PuAm2O6 (P-3m1) | r2SCAN+U | wavelength of the dip in R(λ) 610 nm | reflectivity at the dip 7 %
BaSnTe$_2$ (P2$_1$/c, monoclinic) | r2SCAN+rVV10 shifted to the HSE06 gap | refractive index n$_b$ at 589 nm 3.98 | refractive index along a* (λ = 589 nm) 4.02 | index of refraction for c-polarized light (589 nm) 5.87
Ca2GdRuO6 (Pc) | r2SCAN | EFG tensor eigenvalue V$_{zz}$ for Gd -18.3 ×10²¹ V/m² | EFG asymmetry parameter η at the Gd site 0.80 | magnitude of e²qQ/h at the Gd site 563 MHz | maximum gadolinium nuclear quadrupole resonance (NQR) frequency 310 MHz | EFG tensor eigenvalue V$_{zz}$ for Ru -2.38 ×10²¹ V/m² | EFG asymmetry parameter η at the Ru site 0.52
WPd5Cu4 (P4/mmm) | r2SCAN | density of states at the Fermi energy including spin-orbit interaction 0.49 per eV per atom
CsLaTa$_2$O$_7$ (P4/mmm, tetragonal) | r2SCAN+SOC | valence-band spin-splitting energy 0.00 meV | α (VB spin splitting) 0.00 eV Å | spin-splitting energy ΔE (CB) 0.00 meV | k-linear conduction-band spin-splitting coefficient 0.00 eV Å
Ta$_6$Ga$_5$ (P6$_3$/mmc, hexagonal) | r2SCAN | interband contribution to ε$_2$ at 0.5 eV 45 | interband contribution to ε$_2$ at 0.75 eV 36 | interband contribution to ε$_2$ at 1 eV 35 | interband contribution to ε$_2$ at 1.25 eV 31 | interband contribution to ε$_2$ at 1.5 eV 27 | interband contribution to ε$_2$ at 2 eV 22
MgTi$_2$O$_2$(PO$_4$)$_2$ (Fdd2, orthorhombic) | HSE06 | theoretical minimum vertical gap between the valence and conduction bands 4.68 eV | theoretical band gap in the presence of spin-orbit coupling 4.67 eV; vs expt.: MgTi2O2(PO4)2 (P21/c): band gap 3.37 eV (powder, diffuse reflectance)
K$_2$Fe(AsO$_4$)$_2$ (P$\bar{3}$, trigonal) | r2SCAN+U | enthalpy of formation -1.62 eV per atom
Zr$_5$Ge$_2$As (I4/mcm, tetragonal) | r2SCAN | occupation n_4s per As atom 1.5 | centre of gravity of the occupied As 4s states with respect to the Fermi energy -11.53 eV | occupation n_4p per As atom 3.7 | centre of gravity of the occupied As 4p states with respect to the Fermi energy -3.68 eV
PaPt$_5$ (F$\bar{4}$3m, cubic) | r2SCAN (remark: metallic, and in good metals electrons carry most of the heat) | B/G 2.57 | v$_l$ 4.35 km/s | transverse wave speed c$_T$ 2.20 km/s | average acoustic velocity 2.47 km/s | Debye temperature T$_D$ 284 K | minimum phonon thermal conductivity 0.73 W m⁻¹ K⁻¹
RbCuMnS3 (P21/m) | r2SCAN | density of states at the Fermi energy 0.31 per eV per atom
SrIr$_6$SiAs$_3$ (P$\bar{6}$m2, hexagonal) | r2SCAN | occupation n_5d per Ir atom 8.0 | centre of gravity of the occupied Ir 5d states with respect to the Fermi energy -3.53 eV | occupation n_3p per Si atom 2.8 | centre of gravity of the occupied Si 3p states with respect to the Fermi energy -5.96 eV | occupation n_4s per As atom 1.6 | centre of gravity of the occupied As 4s states with respect to the Fermi energy -12.67 eV